According to DFT (PBE), ordered Ta₀.₅Nb₀.₅P (space group Pmm2) (under +5.4% shear between [001] and [010]) (remark: doubtful) has a Fermi-surface average of vF of 3.230 10⁵ m/s. According to DFT (PBEsol), HfMoN₂ (space group P3̄m1) has a Fermi-surface average of vF of 3.828 10⁵ m/s. According to DFT (PBE), ZrSe2 (space group Fm-3m) has a Fermi-surface average of vF of 3.547 10⁵ m/s. According to DFT (LDA), AgTe₂Se (space group I4/mmm) has a Fermi-surface average of vF of 7.917 10⁵ m/s. At the revPBE level, rock-salt AgF (space group Fm-3m) (-2.4% uniaxial strain along [001]) shows a Fermi-surface average of vF of 2.257 10⁵ m/s. At the DFT (PBE) level, Sn2GePb (space group P-4m2) (remark: doubtful) shows a Fermi-surface average of vF of 6.017 10⁵ m/s. According to DFT (PBEsol), MgPb (space group Pmma) ((001)-plane biaxial strain: +3%, cell clamped out of plane) has a Fermi-surface average of vF of 10.87 10⁵ m/s and an average in-plane stress (σxx + σyy)/2 (tensile > 0) of 2.510 GPa. According to revPBE, IrAl₃ (space group Pm3̄m) (remark: doubtful) has a Fermi-surface average of vF of 9.370 10⁵ m/s. According to DFT (PBE), AgCuF2 (space group P4/mmm) has a Fermi-surface average of vF of 1.719 10⁵ m/s. According to DFT (PBE), LuIn₃ (space group Pm3̄m) has a Fermi-surface average of vF of 7.874 10⁵ m/s, a Hill shear modulus of 23.68 GPa, a polycrystalline Young's modulus (Hill) of 62.07 GPa, an elastic tensor component C11 of 83.17 GPa, an elastic tensor component C12 of 40.26 GPa and an elastic tensor component C44 of 25.30 GPa. According to DFT (LDA), InVNAs (space group P3m1) (remark: doubtful) has a Fermi-surface average of vF of 3.392 10⁵ m/s. According to DFT (PBEsol), L12 FeNi₃ (space group Pm3̄m) (remark: doubtful) has a Fermi-surface average of vF of 3.284 10⁵ m/s. According to revPBE, B2 TiRh (space group Pm-3m) (remark: doubtful) has a Fermi-surface average of vF of 3.094 10⁵ m/s. At the DFT (r2SCAN) level, IrRhCo₂ (space group P2/m) (remark: doubtful) shows a Fermi-surface average of vF of 3.386 10⁵ m/s. According to DFT (PBE), TiTa (space group Pmmn) (remark: doubtful) has a Fermi-surface average of vF of 2.963 10⁵ m/s. According to DFT (PBEsol), InGaNSb (space group R3m) (-0.8% uniaxial strain along [0001]) (remark: doubtful) has a Fermi-surface average of vF of 4.103 10⁵ m/s and a strain energy per atom of 0.331 meV/atom. According to DFT (LDA), NiAs-type manganese telluride has a Fermi-surface average of vF of 2.986 10⁵ m/s and a maximum local spin moment of 3.755 μ_B. Experimentally, it has an ordered moment of 4.8 μB (hexagonal NiAs type, for Mn, neutron diffraction). At the DFT (LDA) level, silver indium selenide (space group P4/mmm) (with the lattice vectors of AgBiSe₂) (remark: doubtful) shows a Fermi-surface average of vF of 7.342 10⁵ m/s. At the LAK level, MgPd₃ (space group Cmmm) (remark: doubtful) shows a Fermi-surface average of vF of 4.336 10⁵ m/s. According to rev-vdW-DF2, CdSnS₂ (space group P4mm) (at p = 2 GPa) has a Fermi-surface average of vF of 4.110 10⁵ m/s. According to LDA (VWN), CsCl-type LiAg (space group Pm-3m) (remark: doubtful) has a Fermi-surface average of vF of 8.633 10⁵ m/s. According to DFT (PBE), NiCu (space group Pm3̄m) has a Fermi-surface average of vF of 2.102 10⁵ m/s and a maximum local spin moment of 0.163 μ_B. According to DFT (PBEsol), NbAlN₂ (space group P3̄m1) (+1.2% (0001) biaxial strain) (remark: doubtful) has a Fermi-surface average of vF of 4.367 10⁵ m/s. At the DFT (r2SCAN) level, Ga₂HgSn (space group Cm) (remark: doubtful) shows a Fermi-surface average of vF of 11.58 10⁵ m/s.